DFT results

## Pt, (111) film, ≈9 Å thick, Pt → Rh substitution at the outermost Pt sites
DFT-PBEsol results
N(E) within ~0.2 eV of EF: 2.079 states/eV per atom
spin polarization near the Fermi level: 0.61 %
maximum spin magnetic moment on a single atom: 0.615 μ_B

## SrCaC2H4O6Cl2 (#8)
MACE-MPA-0 (machine-learned potential) results
heat of formation: -1.8 eV per atom

## LaYV2O8 (100) (#119), 10.9 Å thick film
DFT-PBE results
VBM depth below vacuum: 7.0 eV

## AlGaPAs (#26)
PET-MAD-S 1.6 (machine-learned potential) results
volume per atom: 22 Å3/atom

## Pb3GeSn2 (P3m1)
DFT-PBE results
N(E) within ~0.2 eV of EF: 0.223 states/eV per atom

## Sr2ZnWO6 (P21/c), (010) surface, 8.4 Å film
DFT-PBEsol results
mean nearest-neighbour distance: 1.975 angstrom
slab thickness d between the centres of the outermost atoms: 7.988 angstrom
minimum atomic pair distance r_min: 1.779 angstrom

## Mg2CdZnO4 (11-20) (#156), 8.3 Å thick film
DFT-PBEsol results
surface energy: 1.1 J m⁻²

## PbBi2Te4, sheet
LAK results
me*: 0.12 mₑ

## rock salt GaN (001) (#225), 10.6 Å thick film
DFT-PBE results
remark: doubtful: it includes the strain energy of another functional's geometry
surface energy: 0.8 J m⁻²

## In2Ga2PAs3 (#160)
DFT-PBE results
remark: doubtful: it includes the strain energy of another functional's geometry
heat of formation: -0.2 eV per atom

## MgZn5O6 (#5)
SevenNet-0+D3(BJ) (machine-learned potential) results
heat of formation: -1.7 eV per atom

## Heusler TiCo2Sn (#225)
DFT-PBEsol results
N(E) within ~0.4 eV of EF: 0.525 states/eV per atom
spin polarization near the Fermi level: 11.79 %
maximum spin magnetic moment on a single atom: 1.011 μ_B
expt.: ordered moment 1.03 μB (for Co, Moment per Co)